Cu$_4$TiO$_4$ (Immm) was studied in hybrid DFT (HSE06), where its calculated band gap equals 1.39 eV.
Within DFT (r2SCAN), Nb6IrAs (Pm-3) is found to have a volume per atom of 17.0 Å3/atom.
Within hybrid DFT (HSE06), Tl$_2$SnAs$_2$S$_6$ (P$\bar{3}$) is found to have a calculated band gap of 1.67 eV. In experiments on it, the optical gap is 1.68 eV (at an unstated temperature, by diffuse reflectance).
LiMnTiBr$_6$ (P312) was studied in PBEsol+DMFT at 600 K, where its magnetic-ion contribution to the states at the poorer edge of that gap equals 85 %.